{"formula": "InS", "sg": "P63/mmc", "case": "on the lattice of InSe", "xc": "PET-OMat-S+D3(BJ) (machine-learned potential)", "remark": "without LO-TO splitting", "maximum zone-center phonon frequency (no LO-TO splitting) [cm-1]": 260, "lab value": "unstrained InS (Pnnm): highest zone-centre phonon = 317.6 cm⁻¹ (single crystal, 300 K, Raman scattering)"}